First-principles data

HSE06 predicts that SiSn in P3m1, #156 (-1.5% (0001) biaxial strain, out-of-plane dimension fixed) has a calculated band gap E_g of 0.83 eV. PBEsol gives Ru2RhPt intermetallic in P3m1, #156 (uniaxial strain ∥ [1-100]: -2.4%) a calculated band gap E_g of 0.00 eV. PBE gives Pb3Au2O5F2 in I4/mmm a calculated band gap E_g of 0.00 eV. PBE0@PBE predicts that In3AlP2As2 in Pmm2, #25 (ordered Pmm2 structure) has a calculated band gap E_g of 1.93 eV. r2SCAN+D4 predicts that B3 magnesium selenide has a calculated band gap E_g of 3.38 eV. Measurements on it find a band gap of 4.0 eV (zincblende). SCAN predicts that the barium rhodium silver arsenide BaRhAgAs2 in I-4m2, #119 has a calculated band gap E_g of 0.00 eV. PBE+D3(BJ) predicts that Al8Te2Se5S in Pm, #6 has a calculated band gap E_g of 0.99 eV. HSEsol predicts that Ge3Si in P-4m2, #115 ((100)-plane biaxial strain: -1%) has a calculated band gap E_g of 0.80 eV. PBEsol gives cubic PbZrO3 in Pm-3m (at 4 GPa) a calculated band gap E_g of 2.32 eV. r²SCAN gives InAs (indium arsenide) in Fm-3m, #225 (cell parameters taken from InSb) a calculated band gap E_g of 0.00 eV. As measured, unstrained InAs (F-43m) has a band gap of 0.35 eV (300 K). PBE predicts that W2MoO9 in Cmmm (+1.5% uniaxial strain along [010], other dimensions held) has a calculated band gap E_g of 0.25 eV. HSE06 gives a free-standing 2D crystal of LiAlI4 (lithium tetraiodoaluminate) a calculated band gap E_g of 2.55 eV. GW (G0W0@PBE) predicts that hexagonal lanthanum oxide in P-3m1, #164 has a calculated band gap E_g of 5.44 eV. In the lab, La2O3 (P-3m1) shows a band gap of 6.0 eV. PBEsol predicts that Hg2ZnCd3SSe5 in P3m1, #156 has a calculated band gap E_g of 0.00 eV. GW (G0W0@PBE) gives BaSrHfTiO6 in Pmm2 (-4.5% biaxial strain in the (001) plane) a calculated band gap E_g of 4.74 eV. optB88-vdW predicts that the gallium aluminum oxide GaAlO3 in R-3, #148 (ordered, space group R-3, 25% unlike pairs) has a calculated band gap E_g of 3.78 eV. Measurements on GaAlO3 (alloy, R-3c) find a band gap of 6.45 eV (film, XPS energy-loss onset).